Simulation summary

Experiment gives BaClF (P4/nmm) a volume of 23.25 Å³/atom (diffraction). Within PBEsol, BaClF (P4/nmm) is found to have a volume of 22 Å³ per atom.
Ge9Pb (R3m) was studied in GFN1-xTB (tight binding), where its density of states within about 0.2 eV of the Fermi level equals 0.082 states/eV per atom.
Within PBE, CHfNZr (P4/mmm) is found to have a volume of 12 Å³ per atom.
Within PBEsol, Sn2Si2CGe3 (R3m) (-2% biaxial strain in the (0001) plane) is found to have a volume of 21 Å³ per atom.
AuGaTe2 (P3m1) was studied in LDA (remark: doubtful), where its mean Fermi velocity equals 3.701 10⁵ m/s.
NbTe4W (P-6m2) was studied in PBE (remark: doubtful: it includes the strain energy of another functional's geometry), where its formation energy equals -0.2 eV per atom.
As measured, BAs (F-43m) at ambient pressure has a volume of 13.63 Å³/atom (diffraction). Within PBE, cubic boron monoarsenide (F-43m) (at 4 GPa) is found to have a volume of 14 Å³ per atom.
2H-niobium(IV) selenide (biaxially strained by -0.5% in the (0001) plane) was studied in r²SCAN+D3(BJ), where its density of states within about 0.2 eV of the Fermi level equals 0.863 states/eV per atom, its energy relative to the unstrained cell equals 0.755 meV/atom and its mean in-plane stress, positive in tension equals -1.018 GPa.
Within PBEsol, Li2TaTi (Pmm2) is found to have a density of 6.027 g/cm³, a mean distance to the nearest neighbour of 2.695 Å, a lattice constant a of 2.712 Å, a lattice constant b of 5.232 Å, a lattice constant c of 4.712 Å and a mean distance from the Ti site to its 12 nearest neighbours of 2.887 Å.
CaIr6Si4Zr (P6/mmm) was studied in PET-OMAD-S (machine-learned potential), where its volume equals 16 Å³ per atom.
S4TiZr (P-4m2) (at 12 GPa) was studied in LDA, where its lattice constant a equals 4.126 Å, its lattice constant c equals 5.924 Å, its density equals 4.402 g/cm³, its mean distance to the nearest neighbour equals 2.410 Å, its shortest distance from Ti to its first shell of neighbours equals 2.371 Å and its longest distance from Ti to its first shell of neighbours equals 2.371 Å.
As measured, Ni (Fm-3m) has a saturation moment per atom of 0.6 μB (bulk value). Ni (Fm-3m) was studied in r2SCAN, where its net magnetic moment equals 0.7 μB per atom.